We ran DFT-PBE on orthorhombic Li₅PS₄Cl₂ (Amm2, #38) ((001)-plane biaxial strain: -1%) and found that its electron band mass is 1.24 m₀.
We ran SevenNet-0 (machine-learned potential) on trigonal TiNbCrN₃ (P3m1, #156) and found that its wavenumber of the lowest-lying optical phonon at the Brillouin zone centre (negative if imaginary) is 89.00 cm-1.
When a two-dimensional crystal of ordered W₀.₅Mo₀.₅Se₂ (uniaxial strain of -0.75% in the sheet plane, transverse to the shortest primitive vector) is calculated with DFT-PBEsol (remark: without LO-TO splitting), the top zone-centre optical mode is 344 cm-1.
We ran PET-OMat-S (machine-learned potential) on orthorhombic In₂GaAsSb₂ (Pmn2₁, #31) and found that its volume per atom is 31.9 Å³ per atom.
We ran DFT (LDA) on cubic CaTiO3 (Pm-3m) (at 1.5 GPa) (remark: without LO-TO splitting) and found that its top zone-centre optical mode is 634 cm-1.
We ran MACE-MPA-0 (machine-learned potential) on monoclinic YAl₃O₆ (C2/m, #12) ((001)-plane biaxial strain: +0.75%) and found that its volume per atom is 11.8 Å³ per atom.
We ran SevenNet-0 (machine-learned potential) on tetragonal ordered BaZr₀.₅Ti₀.₅O₃ (P4mm, #99) and found that its volume per atom is 14.5 Å³ per atom.
When monoclinic SnSi₅C₆ (Pm, #6) is calculated with DFT-PBE (remark: doubtful), the directionally averaged hole effective mass (harmonic mean) is 0.561 m₀.
When tetragonal Co₂AgF₆ (P4₂/mnm, #136) is calculated with PBE+U, the magnetic moment per atom is 0.78 μ_B/atom.
When LaNbO4 (C2/c) is measured, the volume is 13.85 Å³/atom (diffraction). We ran MS2 on tetragonal LaNbO₄ (P-4m2, #115) and found that its volume per atom is 12.6 Å³ per atom.
When tetragonal NaBaV₂F₁₁ (I4/m, #87) is calculated with PBE+U, the magnetic moment per atom is 0.00 μ_B/atom.
We ran DFT-PBE on tetragonal Ni₅Pd₃ (I4/mmm, #139) ((001)-plane biaxial strain: +1%) and found that its volume per atom is 12.8 Å³ per atom.
When orthorhombic InLiO (Pmmm, #47) (at 15 gigapascals) is calculated with DFT-PBEsol, the DOS within ~0.4 eV of E_F is 0.124 states/eV per atom.
When MgSc (R-3m) is calculated with DFT-PBE, the computed bandgap is 0.00 eV.
When orthorhombic Co₃Al (Pmmn, #59) is calculated with DFT-PBEsol, the volume per atom is 10.9 Å³ per atom.
We ran DFT-r2SCAN on hexagonal W₂Cr₅N₇ (P-6m2, #187) and found that its crystallographic density D_x is 9.827 g cm⁻³, its average nearest-neighbor distance ⟨d_NN⟩ is 2.064 Å, its lattice parameter a is 2.759 Å, its lattice parameter c is 18.60 Å and its average nearest-neighbor distance at the 6-coordinate Cr site is 2.055 Å.
We ran SevenNet-0 (machine-learned potential) on monoclinic ordered In₀.₅Ga₀.₅P₀.₇₅Sb₀.₂₅ (Pm, #6) and found that its volume per atom is 25.3 Å³ per atom.
We ran DFT-PBEsol on tetragonal rutile VO₂ (initial structure: rutile) and found that its magnetic moment per atom is 0.33 μ_B/atom.
When In3Al2BN6 (P31m) (+1% uniaxial strain along [0001], other dimensions held) is calculated with PBE0@PBE, the computed min. direct gap is 2.376 eV.
We ran DFT (LDA) on hexagonal WS₂ (P6₃/mmc, #194) ((0001)-plane biaxial strain: +1.2%) and found that its wavenumber of the lowest-lying optical phonon at the Brillouin zone centre (negative if imaginary) is 31.39 cm-1.
As measured, FePS3 (C2/m) has a = 5.958, b = 10.31, c = 6.73 Å (powder X-ray diffraction, on the paper's own axes). As measured, unstrained FePS3 (C2/m) has a density of 3.1 g/cm³ (X-ray density, X-ray diffraction). When monoclinic FePS₃ (C2/m, #12) ((001)-plane biaxial strain: +2.25%) is calculated with rVV10, the lattice parameter a is 6.084 Å, the lattice parameter b is 10.58 Å, the lattice parameter c is 6.640 Å, the crystallographic density D_x is 2.986 g cm⁻³, the average nearest-neighbor distance ⟨d_NN⟩ is 2.168 Å and the minimum first-shell coordination distance d_min of Fe is 2.546 Å.
When orthorhombic CoNiGeSi (Pmn2₁, #31) ((001)-plane biaxial strain: -3.6%) is calculated with PET-OMat-S (machine-learned potential), the volume per atom is 12.3 Å³ per atom.
When tetragonal NaPb (P4/mmm, #123) is calculated with PBE+D3 (remark: without LO-TO splitting), the top zone-centre optical mode is 164 cm-1.
When orthorhombic Ag₂MnGe₂O₆ (Fdd2, #43) is calculated with PBE+U, the max. atomic spin moment m_s is 4.580 μB.